Simulation summary

DFT (PBEsol) predicts that the (001) surface of Cs$_{2}$IrOCl$_{5}$ (Cmcm, #63) (17.3 Å film) has a VBM depth below vacuum of 6.13 eV. DFT-LDA gives the (010) surface of K$_{3}$BiO$_{4}$ (P$\bar{1}$, #2) (12.3 Å film) (remark: doubtful: it includes the strain energy of another functional's geometry) a surface energy per unit area of 0.62 J m⁻². rev-vdW-DF2 predicts that a silver-on-hafnium substitution (Ag$_{\mathrm{Hf}}$) in dihafnium silicide (Hf$_{2}$Si) (I4/mcm, #140) (1 in 16) (remark: doubtful: it includes the strain energy of another functional's geometry) has an energy of substitution of 2.35 eV. HISS predicts that SrUSe$_{2}$O$_{8}$ (P$\bar{1}$, #2) has a theoretical max. energy gap near E$_{F}$ of 4.702 eV and a theoretical ε(lowest unoccupied) − ε(highest occupied) of 4.702 eV. DFT (r2SCAN) predicts that O substituting for P (site 3 of 3) in Al3NP2 (P-4m2) (1 in 16) has a cell length a of 3.598 angstrom, a cell length c of 14.92 angstrom, an average nearest-neighbor distance at the 4-coordinate dopant site of 2.065 angstrom and a volume change per atom of -2.527 %. DFT (PBEsol) gives La$_{4}$Zn$_{3}$Ga (R$\bar{3}$m, #166) a bulk modulus of 54 GPa. In experiments on ScCo2Sn (Fm-3m), the ordered moment is 0.55 μB (for Co, magnetization at 5 K). DFT (r2SCAN) predicts that ScCo$_{2}$Sn (Fm$\bar{3}$m, #225) has a density of states within about 0.4 eV of the Fermi energy of 0.494 states/eV per atom, a spin polarization P close to the Fermi level of 14.89 % and a largest on-site spin moment of 0.849 μB. DFT (PBEsol) gives the (11$\bar{2}$0) surface of TiCrC (R3m, #160) (10.3 Å film) a surface energy per unit area of 3.14 J m⁻². DFT (r2SCAN) predicts that a lithium-on-copper substitution (Li$_{\mathrm{Cu}}$) (site 2 of 2) in Cu$_{3}$Sn (I4/mmm, #139) (1 in 24) has an energy of substitution of -0.60 eV. HISS predicts that the (11$\bar{2}$0) surface of Y$_{2}$NiZnO$_{6}$ (R$\bar{3}$, #148) (5.4 Å film) has a conduction band minimum below the vacuum level of 5.38 eV. DFT (r2SCAN) predicts that ordered Sr$_{0.75}$Ca$_{0.25}$ZrO$_{3}$ (P$\bar{4}$2m, #111) has a mean atomic volume of 13.8 Å^3/atom. WC predicts that Pt4AlGa (Pmc21) has a density of states within about 0.4 eV of the Fermi energy of 0.402 states/eV per atom. HLE16 predicts that BaOsF$_{6}$ (R$\bar{3}$m, #166) has a largest on-site spin moment of 1.697 μB. hybrid DFT (HSE06) gives a slab cut parallel to the (110) plane of TiNbVIr (about 13 Å thick) a density of states within about 0.2 eV of the Fermi energy of 0.597 states/eV per atom. DFT (r2SCAN) predicts that a neutral palladium-site vacancy (V$_{\mathrm{Pd}}$) (site 1 of 3) in Ba$_{2}$MgPd$_{4}$In$_{3}$ (P$\bar{4}$m2, #115) (30-atom cell) has a density of states within about 0.4 eV of the Fermi energy of 0.526 states/eV per atom. DFT (r2SCAN) gives a cobalt-on-tantalum substitution (Co$_{\mathrm{Ta}}$) in beta-ditantalum nitride (1 in 18) an energy of substitution of 2.37 eV. r2SCAN+rVV10 predicts that a nickel-on-platinum substitution (Ni$_{\mathrm{Pt}}$) in Ir$_{2}$Pt (Cmcm, #63) (1 in 12) has a density of states within about 0.4 eV of the Fermi energy of 1.134 states/eV per atom. r2SCAN+SOC gives the (111) surface of RhIn2 (Fm-3m) (14.5 Å film) a vacuum work function of 4.09 eV. r2SCAN+D3(BJ)-ATM+SOC predicts that an ultrathin sheet of NbS$_{2}$F$_{2}$ (P$\bar{1}$, #2) (1 layer) has a heat of formation of -2.05 eV/atom. DFT (PBEsol) predicts that the (100) surface of V$_{9}$Ir (C2/m, #12) (18.0 Å film) has an average distance from each atom to its closest neighbor of 2.477 angstrom, a vertical distance between the film's topmost and bottommost nuclei of 16.59 angstrom and a shortest nearest-neighbor distance of 2.355 angstrom. DFT-LDA predicts that the (110) surface of MnRh$_{2}$Ga (Fm$\bar{3}$m, #225) (10.6 Å film) has a density of states within about 0.2 eV of the Fermi energy of 0.845 states/eV per atom, a spin polarization P close to the Fermi level of 47.36 % and a largest on-site spin moment of 3.951 μB. OFR2 predicts that a neutral platinum-site vacancy (V$_{\mathrm{Pt}}$) (next to 9 Pt and 3 Ru) in Ru$_{3}$RhPt$_{2}$ (P3m1, #156) (54-atom cell) has a density of states within about 0.4 eV of the Fermi energy of 1.061 states/eV per atom. PBEsol+D3(BJ) gives an indium-on-tin substitution (In$_{\mathrm{Sn}}$) (site 5 of 6) in Sn$_{3}$Ge$_{3}$Si (Cm, #8) (1 in 18) (remark: doubtful: it includes the strain energy of another functional's geometry) an energy of substitution of 0.23 eV. DFT (r2SCAN) predicts that the (110) surface of Ni$_{2}$AgAl$_{3}$ (P4/mmm, #123) (10.2 Å film) has an average distance from each atom to its closest neighbor of 2.487 angstrom, a vertical distance between the film's topmost and bottommost nuclei of 8.297 angstrom and a shortest nearest-neighbor distance of 2.359 angstrom. DFT (PBEsol) predicts that a neutral silver-site vacancy (V$_{\mathrm{Ag}}$) in Mg$_{6}$RhAg (I4/mmm, #139) (72-atom cell, from the pure elements) has a formation energy E$_{f}$ of 0.45 eV. hybrid DFT (HSE06) gives a slab cut parallel to the (11$\bar{2}$0) plane of RbNaTlBi (about 11 Å thick (on the ordered crystal's own axes), with K for the outermost Na) a VBM depth below vacuum of 2.58 eV. DFT (r2SCAN) predicts that Ta substituting for W in WRh3 (P63/mmc) (1 in 6) has an energy of substitution of -1.47 eV. mTASK gives a calcium-on-rubidium substitution (Ca$_{\mathrm{Rb}}$) in rubidium hexafluorohafnate (Rb$_{2}$HfF$_{6}$) (P$\bar{3}$m1, #164) (1 in 6) a total spin magnetic moment of the cell of 0.996 μB and a largest on-site spin moment of 0.265 μB. hybrid DFT (HSE06) gives Au$_{3}$CuSn$_{3}$ (R$\bar{3}$, #148) a density of states within about 0.4 eV of the Fermi energy of 0.290 states/eV per atom. r2SCAN+SOC predicts that a zinc-on-silicon substitution (Zn$_{\mathrm{Si}}$) in CaLa$_{2}$Si$_{2}$ (P4/mbm, #127) (1 in 12) has an energy of substitution of 1.46 eV. DFT (PBEsol) predicts that the (010) surface of Ta2Co3Cu3 (Cm) (7.2 Å film) has a net magnetization of 0.13 μ_B/atom. DFT (r2SCAN) predicts that L21 Rh$_{2}$NiSn has a density of states within about 0.4 eV of the Fermi energy of 0.922 states/eV per atom and a largest on-site spin moment of 0.906 μB.